DFT results

formula	space group	case	theory	remark	average volume per atom [A^3/atom]	experiment
Ba3TiO5	I4/mcm	at 16 GPa	PET-OMAD-S (machine-learned potential)	-	15	-
tetragonal HfTiZr2O8	I-42m	-1.5% uniaxial strain parallel to [001]	r2SCAN	-	11	-
RbCl	Pm-3m	+2.4% biaxial strain in the (110) plane	rSCAN	-	31	unstrained RbCl (Fm-3m): volume = 35.63 Å³/atom (diffraction)
zinc-blende aluminum monophosphide	-	-	GFN1-xTB (tight binding)	-	22	-
CdSnO3	Pnma	-	r2SCAN	-	12	-
tetragonal La2YAl3O9	P4/mmm	under biaxial strain of -0.75% in the (001) plane	PBE	-	11	-
rock-salt CrN	Fm-3m	-	PBE	not the ground state	9	volume = 8.92 Å³/atom (diffraction)
orthorhombic SnPbZr2O6	Pmm2	-	MACE-MPA-0 (machine-learned potential)	-	15	-
tetragonal barium ferroniobate (Ba2FeNbO6)	P4/mmm	under biaxial strain of -3% in the (001) plane	PBE	not the ground state	13	-
Co2NiSi6	Cmcm	-	GFN1-xTB (tight binding)	-	14	-
RuCoNi2Si8	R3m	at 8 GPa	PET-MAD-S 1.6 (machine-learned potential)	-	13	-
tetragonal MnPdCo2	P4mm	-	PBE	-	13	-